First-principles data

Li$_{6}$Fe$_{5}$O$_{12}$ (C2); r2SCAN+U; volume 9.1 Å³ per atom
ZnIr5Sc2B2 (P4/mbm); r²SCAN; volume 13.3 Å³ per atom
C14H12N4O5 (P-1); r2SCAN+rVV10; volume 9.6 Å³ per atom
Mg2HfZr4 (Cmmm); r²SCAN; volume 23.5 Å³ per atom
BaRh4Si4 (I4/m); r²SCAN; volume 17.4 Å³ per atom
Lu$_{6}$FeSb$_{2}$ (P$\bar{6}$2m); r²SCAN; volume 25.1 Å³ per atom [lab value: volume = 24.87 Å³/atom (diffraction)]
Li$_{4}$BiInO$_{6}$ (C2); r²SCAN; volume 10.5 Å³ per atom
ZrCo5Si3 (P63/m); r²SCAN; volume 12.0 Å³ per atom
Ti2Pt4Zn3 (C2/m); r²SCAN; volume 14.7 Å³ per atom
Ba2IrSi (P-3m1); r²SCAN; volume 30.9 Å³ per atom
MgNiSn$_{2}$ (Cmmm); r²SCAN; volume 21.1 Å³ per atom
Y$_{2}$Zn$_{2}$Si$_{3}$ (Cmcm); r²SCAN; volume 18.2 Å³ per atom